PBE+D3(BJ) gives SbTaS₂Se₂ in #187 a bulk modulus of 44 GPa.
DFT-PBEsol gives monoclinic KO₃Cl(010) (8.4 Å film) a calculated direct band gap of 5.037 eV. When bulk KO3Cl (P21/m) is measured, the band gap is 8.0 eV (reflection and photoemission yield spectra).
PET-OMat-S (machine-learned potential) predicts that Nb₃Ga₂(100) in #127 (10.4 Å film) has a surface energy of 2.41 J m-2.
DFT-PBE gives the (11-20) surface of Nb2CN in R-3m (9.5 Å film) a nearest-neighbor distance averaged over all atoms of 2.109 Å, a slab thickness d between the centres of the outermost atoms of 7.880 Å and a smallest interatomic separation of 2.054 Å.
revPBE predicts that HfGeSi₂O₈ in #25 has a calculated width of the largest electronic gap close to E_F of 2.754 eV and a calculated electronic gap between occupied and empty levels of 2.754 eV.
TPSS predicts that a neutral tantalum antisite on the niobium site (Ta(Nb)) in TaNb₂VO₁₀ in #81 (28-atom cell, from the pure elements) (remark: doubtful: it includes the strain energy of another functional's geometry) has an energy of formation of -0.49 eV.
DFT (LDA) predicts that half-Heusler LuPtBi has a volume of 23.0 Å3/atom.
rev-vdW-DF2 predicts that a neutral vacancy on the tellurium sublattice (VTe) in rock-salt lead monotelluride in #225 (32-atom cell, Te-rich) (remark: doubtful: it includes the strain energy of another functional's geometry) has an energy of formation of 2.10 eV.
PBE+D3 gives CuPt-ordered GaP₀.₅As₀.₅(112̄0) (8.0 Å film) an electron affinity of 3.99 eV.
DFT-PBEsol gives LaWB₄ in #65 a formation energy per atom of -0.49 eV per atom.
DFT-PBE gives a film, in (010) orientation, of ordered Mg₀.₂₅Zn₀.₇₅O (about 8 Å thick ({110} on the underlying tetragonal axes), with Cu for the outermost Zn) a WF of 6.12 eV.
DFT-PBEsol gives Mg3Cd3Zn6Se4S8 in Cm a formation energy per atom of -0.84 eV per atom.
revTPSS predicts that ordered Mg₀.₇₅Cd₀.₂₅O in #221 (remark: doubtful: it includes the strain energy of another functional's geometry) has a formation energy per atom of -2.23 eV per atom.
DFT-PBE predicts that the (010) surface of TiMoP2 in Imm2 (5.0 Å film) has a density of states within about 0.2 eV of the Fermi energy of 0.754 states/eV per atom.
EAM (force field) gives Pt3Pd2 in C2/m (remark: without LO-TO splitting) a highest-frequency Γ mode without LO–TO splitting of 193 cm-1.
DFT-PBE predicts that the (001) surface of titanium(III) nitride (TiN) (8.4 Å film) has a WF of 2.74 eV. As measured, TiN (Fm-3m) has a work function of 3.75 eV.
PBE0@PBE gives a substitutional bismuth impurity at the zirconium site (BiZr) in ZrGe₂SiO₈ in #12 (1 in 4) (remark: doubtful) a calculated width of the largest electronic gap close to E_F of 1.733 eV.
DFT-PBEsol predicts that a substitutional phosphorus impurity at the selenium site (PSe) in ullmannite-type PdSbSe (1 in 8) has a substitutional energy of 0.38 eV.
PET-MAD-S 1.6 (machine-learned potential) gives ordered Ba₀.₅Sr₀.₅Cd₂P₂ in #12 a formation energy per atom of -0.76 eV per atom.
vdW-DF predicts that yttrium monobromide (YBr) in #164 (remark: doubtful: it includes the strain energy of another functional's geometry) has a formation energy per atom of -1.42 eV per atom.
SevenNet-0 (machine-learned potential) gives ZrGaH₃(001) in #63 (10.9 Å film) (remark: doubtful: the cells may differ in a second way, such as a distortion that only some of them made, so their differences needn't come from the stated change) a surface energy of 0.68 J m-2.
HSEsol predicts that the (111) surface of elemental silicon (Si) (6.3 Å film, hydrogen-capped) has a calculated energy band gap of 2.06 eV. Experiment gives bulk Si (Fd-3m) a band gap of 1.11 eV (300 K).
DFT (r2SCAN) predicts that ZrNbN₂(112̄0) in #187 (9.2 Å film) has a WF of 3.88 eV.
DFT (LDA) gives ordered In₀.₅Ga₀.₅S₀.₅Te₀.₅(100) in #31 (4.1 Å film) a surface energy of 0.27 J m-2.
PW91 gives PbBi(110) in #123 (7.5 Å film) (remark: doubtful: it includes the strain energy of another functional's geometry) a surface energy of 0.35 J m-2.
DFT-PBEsol gives Cs₂MnH₅F in #107 a crystal density of 3.383 g/cm3, a nearest-neighbor distance averaged over all atoms of 1.972 Å, an a of 6.133 Å, a cell length c of 9.000 Å, an average distance from F to the nearest atom of 1.884 Å and an average distance from H to the nearest atom of 1.627 Å.
r²SCAN+rVV10 predicts that Ge₄SOSeTe in #6 (remark: doubtful: the cell and its end members may not have kept one structure) has an E_mix (ref. Ge₄S₂SeTe and Ge₄O₂SeTe, both Pm) of 27.71 meV/atom.
DFT (r2SCAN) gives a substitutional zirconium impurity at the scandium site (ZrSc) in C15 ScAl₂ (1 in 8) a substitutional energy of -0.23 eV.
HSE06@PBE gives the (010) surface of zinc tungsten oxide (ZnWO₄) in #13 (5.8 Å film) an ionisation energy of 8.67 eV.
PW91 gives an isolated sheet of α-plumbous oxide (1 layer) an electron affinity of 2.00 eV.
PW91 gives L10 NiPt(101) (17.4 Å film) (remark: doubtful: it includes the strain energy of another functional's geometry) a surface energy of 1.66 J m-2.
optB88-vdW predicts that TiZrGe2Si2 in F222 has a density of states within about 0.4 eV of the Fermi energy of 0.380 states/eV per atom.